Calculated properties

Within DFT (r2SCAN), the Sc6GeS5(10-1) surface (space group C2/m) is found to have a work function of 2.99 eV.

Within DFT (r2SCAN), the (110) surface plane of Hf-Rh-Ir compound Hf4Rh5Ir (space group Cmmm) is found to have a surface energy of 2.02 J/m2.

Within DFT (r2SCAN), CaTeO3 (space group P21) is found to have a shear modulus of 20 GPa and a Young's modulus of 49 GPa.

Within DFT (r2SCAN), RhGa3Hg8Cu4S16 (space group I-4) is found to have a largest atomic moment of 0.99 μB, a magnetisation of 0.03 T, a size of the spin polarisation at Fermi level of 99 % and a lead of parallel spins over the best other order of 10 meV per magnetic atom.

Within r2SCAN+U, the lithium manganese oxide LiMn4O8 (space group Cm) is found to have a density of 4.31 g/cm³ and an energy above competing phases of 40 meV/atom.

Within the study of a defect (r2SCAN+rVV10, against HSE06's band edges), a hydrogen interstitial in lead selenide Pb2Se5 (space group P1) is found to have a defect's formation energy in mid-gap, under the growth that favours it of 0.65 eV.

Within the study of doping limits (r2SCAN, against HSE06's band edges), the barium mercury selenide BaHgSe2 (space group Pmc21) is found to have a n-type doping limit below the conduction-band bottom of -0.01 eV and a p-type doping limit above the valence-band top of 0.15 eV.

the zirconium tin oxide Zr3SnO8 (space group P-43m) was studied in G0W0 with spin-orbit coupling, where its computed band gap equals 6.07 eV.

Within DFT (r2SCAN), a hydrogen interstitial in fct PtCo is found to have a binding energy of one added H atom of -0.43 eV and a volume that one added H atom takes up of 3.0 Å³.

Within DFT (r2SCAN), the titanium oxide Ti8O13 (space group R-3) is found to have an energy of a vacancy of O in a face of 5.10 eV.

Within the study of a defect (r2SCAN+rVV10, against HSE06's band edges, with one trapped carrier's self-interaction removed), a substitutional silver impurity at the antimony site in Sb16Se21S3 (space group P-1) is found to have a defect's formation energy in mid-gap, under the growth that favours it of 0.49 eV.

Within r2SCAN+rVV10, a neutral bismuth vacancy defect in rhombohedral Bi2Te3 (Bi-rich conditions) is found to have a defect formation energy of 2.24 eV.

The (010) surface of CrSn7O16 (space group Immm) was studied in DFT (r2SCAN), where its surface energy equals 1.23 J/m2.

the magnesium cadmium telluride Mg2CdTe3 (space group P3m1) was studied in r2SCAN+rVV10, where its shear modulus equals 13 GPa and its Young's modulus equals 36 GPa.

Within r2SCAN+rVV10, the (001) surface plane of Mg-Pt compound Mg3Pt5 (space group Cmmm) is found to have a surface energy of 1.98 J/m2.

Within DD-r2SCANH with spin-orbit coupling, wurtz-stannite CdAg2SiS4 is found to have an excess of the least direct gap over the band gap by DD-r2SCANH of 0.00 eV.

BiMnO5As (space group P-1) was studied in DFT (r2SCAN), where its largest atomic moment equals 4.16 μB, its magnetisation equals 0.00 T and its lead of parallel spins over the best other order equals -8 meV per magnetic atom.

In the lab, Cs2AgF4 (I4/mmm) shows a volume of 21.27 Å³/atom (diffraction). Within DFT (r2SCAN), the cesium silver fluoride Cs2AgF4 (space group Cmce) is found to have a volume of 21.3 Å³/atom.

Within r2SCAN+D4, AsTe2 (space group C2/m) is found to have a net moment of 0.00 μB/atom.

Within r2SCAN+rVV10, the thallium copper sulfide TlCu3S2 (space group C2/m) is found to have a shear modulus of 20 GPa and a Young's modulus of 54 GPa.

Measurements on Na6Cd7S10 (monoclinic) find a band gap of 2.62 eV (298 K). the sodium cadmium sulfide Na6Cd7S10 (space group Cm) was studied in hybrid DFT (HSE06), where its computed band gap equals 2.23 eV.

Within DFT (r2SCAN), the Sc-Cu-In compound Sc11Cu4In9 (space group Cmmm) is found to have an energy of formation of -0.49 eV/atom.

The (100) surface of Ba4O3 (space group Pm-3m) was studied in DFT (r2SCAN), where its surface energy equals 0.29 J/m2.

Within DFT (r2SCAN), β-Lu2Si2O7 is found to have a net moment of 0.00 μB/atom.

Within DFT (r2SCAN), Sc5SeS5 (space group C2/m) is found to have an energy of formation of -2.15 eV/atom.

Ce2C3N6 (space group C2/m) was studied in DFT (r2SCAN) (remark: the magnetic order is undecided), where its net moment equals 0.18 μB/atom.

The (11-20) surface plane of Li-Mg compound Li7Mg6 (space group R-3m) was studied in DFT (r2SCAN) (remark: on (11−20), next to Li), where its barrier to splitting adsorbed H2 in r2SCAN equals 0.22 eV, its barrier to splitting gaseous H2 in r2SCAN equals 0.151 eV and its transition-state energy for splitting H2 in r2SCAN equals 0.15 eV.

The (10-10) surface plane of cobalt telluride Co3Te8 (space group R-3) was studied in DFT (r2SCAN), where its surface energy equals 0.32 J/m2.

Within DFT (r2SCAN), a neutral Pd vacancy in ScPd2Si (space group Pnma) is found to have a change of the net moment by a vacancy of 0.00 μB.

Mg16Cr7SbN24 (space group Pm) was studied in DFT (r2SCAN), where its density equals 3.50 g/cm³, its energy above competing phases equals 39 meV/atom and its cohesive energy equals 4.33 eV/atom.

The (100) surface of RhTaO4 (space group I41md) was studied in DFT (r2SCAN), where its surface energy equals 1.24 J/m2.

Within DFT (r2SCAN), the (113) surface plane of barium silver telluride Ba2AgTe4 (space group P-4m2) is found to have a work function of 4.29 eV.